Calculated properties

KRbU2O6 (space group Fm-3m) by LDA+U => largest spin moment on one atom 0.852 μB
SbB3N4 (space group Amm2) by r2SCAN => volume 12.4 Å³ per atom
Co<sub>2</sub>Fe<sub>5</sub>Pd<sub>3</sub> (space group P2/m) by SevenNet-l3i5 (machine-learned potential) => volume 13.0 Å³ per atom
Nb<sub>2</sub>WCo<sub>5</sub> (space group Imm2), fixed Nb<sub>2</sub>WMo<sub>5</sub> cell by r2SCAN => mean distance to the nearest neighbour 2.712 Å, mean distance from the Co site to its 8 nearest neighbours 2.749 Å
MgPb<sub>4</sub>Se<sub>5</sub> (space group R-3m) by MACE-MPA-0 (machine-learned potential) => shear modulus (Hill average) 21.59 GPa, Young's modulus (Hill average) 56.15 GPa, elastic constant C11 69.71 GPa, elastic constant C12 31.48 GPa, elastic constant C13 36.90 GPa, elastic constant C33 72.57 GPa
Li<sub>2</sub>MnCl<sub>4</sub> (space group I-4), parallel (FM) spin order by PBEsol+U => computed band gap 4.46 eV
RbPbRhF<sub>6</sub> (space group F-43m) by PBEsol => mean electron effective mass 0.78 electron masses
CoTa (space group Pm-3m) by r2SCAN (remark: not the ground state) => density of states within about 0.2 eV of the Fermi level 0.308 states/eV per atom, mean Fermi velocity 4.731 10⁵ m/s, spin polarisation near the Fermi level 35.84 %, largest spin moment on one atom 1.669 μB
La<sub>2</sub>Ni<sub>4</sub>CuSi<sub>3</sub> (space group P-4m2) by rSCAN => density of states within about 0.2 eV of the Fermi level 0.656 states/eV per atom
Ag2O3 (space group Fdd2) by OFR2 => computed smallest direct gap 0.792 eV
Po3Sb2 (space group R-3m) by PET-MAD-S 1.6+D3(BJ) (machine-learned potential) => elastic constant C44 25.06 GPa, Poisson's ratio (Hill average) 0.342
MgGeO3 (space group Pbca), -0.75% biaxial strain in the (001) plane by r2SCAN (remark: without LO-TO splitting) => highest zone-center phonon frequency 925 cm⁻¹ [observed: unstrained MgGeO3 (Pbca): highest zone-centre phonon 903 cm⁻¹ (powder, micro-Raman spectroscopy)]